crystal	space group	method	remark	ΔHf [eV per atom]	lab value
Pb6SSeTe4	Cm	DFT-PBEsol	-	-0.41	-
Sc₂ZrIn	P4/mmm	MS0	-	-0.31	-
CuBC₄N₄	P4̄3m	PET-MAD-S 1.6+D3(BJ) (machine-learned potential)	-	0.16	-
Y4Pd2ZnGa	R-3m	PET-OMat-S (machine-learned potential)	-	-0.67	-
KInSe₂	I4̄2d	TM	-	-0.90	-
TaCoAl	P6̄2m	SevenNet-l3i5 (machine-learned potential)	-	-0.47	-
ordered WAl₀.₅In₀.₅Se₄	Cm	optB88-vdW	doubtful: it includes the strain energy of another functional's geometry	-0.38	-
CaPtAl2	Cmcm	DFT-HSE06	-	-0.94	-
YCo₂Zn	Pmma	DFT-r2SCAN	-	-0.27	-
UAs	Pm-3m	DFT (LDA)	-	-0.37	UAs (Fm-3m): formation enthalpy -234.3 kJ/mol (298.15 K, National Bureau of Standards selected thermochemical value)
Mn₂CuSnS₄	I4̄2m	DFT-PBEsol	-	-0.40	-
La₃Ag₂NiGa₂Sn	Cm	r2SCAN+rVV10	-	-0.53	-